Computed values

Within PET-MAD-S 1.6 (machine-learned potential), SrPbIn2Al2Te8 (space group P422) is found to have an E_form of -0.75 eV per atom.
orthorhombic TiNi3 (space group Pmmn) (P = 15 GPa) was studied in DFT-LDA (remark: doubtful: the average over energy may be far from the value at the Fermi level itself, and can even change the other way), where its D(E) averaged from about 0.2 eV below to about 0.2 eV above EF equals 0.451 states/eV per atom.
monoclinic LuBiH2O2S2 (space group Pm) (in the unit cell of YLuH2O2S2) was studied in HSE (remark: doubtful), where its orientationally averaged effective hole mass (harmonic average) equals 0.266 mₑ.
trigonal Ca2AlGaSn2H2 (space group P3m1) was studied in MACE-MPA-0 (machine-learned potential), where its elastic stiffness c44 equals 29.34 GPa, its Poisson's ratio (Hill) equals 0.254, its vL (polycrystal) equals 4.250 km/s, its transverse elastic wave velocity in the polycrystal equals 2.442 km/s and its Debye temperature (elastic) equals 295.5 K.
Within HLE16, monoclinic C20H18 (space group C2) ((001) biaxial strain, ε∥ = +3.6%, ε⊥ = 0) is found to have a calculated energy gap of 3.34 eV.
tetragonal ScPdLiAl (space group I-4m2) was studied in HSE, where its elastic stiffness c44 equals 60.65 GPa, its Poisson's ratio (Hill) equals 0.288, its vL (polycrystal) equals 5.745 km/s, its transverse elastic wave velocity in the polycrystal equals 3.134 km/s and its Debye temperature (elastic) equals 412.9 K.
FePt5 (space group Cmmm) (no spin) was studied in r²SCAN, where its calculated energy gap equals 0.00 eV.
Within r2SCAN+rVV10, triclinic C34H42N6NiS4 (space group P-1) (remark: doubtful: the cell isn't fully relaxed) is found to have a cell volume per atom of 10.0 Å3/atom. In experiments on C34H42N6NiS4 (P-1), the volume is 10.96 Å³/atom (296 K, diffraction).
Within r²SCAN, trigonal SnPbMg2Se2Te2 (space group P3m1) (under biaxial strain of -3% in the (0001) plane) is found to have an orientationally averaged effective hole mass (harmonic average) of 0.500 mₑ, a median energy of optical excitations of 4.118 eV, an elastic strain energy of 14.01 meV atom⁻¹ and an avg. in-plane stress (+ = tension) of -2.400 GPa.
stibnite Sb2S3 (space group Pnma) (+1.5% biaxial strain in the (100) plane) was studied in rev-vdW-DF2, where its cell volume per atom equals 24.6 Å3/atom. As measured, unstrained Sb2S3 (Pnma) has a volume of 24.16 Å³/atom (diffraction).
Within DFT-LDA, KScS2 (space group P63/mmc) is found to have a K0 of 58 GPa.
Within r²SCAN, hcp aluminum (space group P6_3/mmc) is found to have a lattice constant c of 4.631 angstrom and a density of 2.808 g cm⁻³. When Al (Fm-3m) is measured, the density is 2.699 g/cm³ (99.996% Al).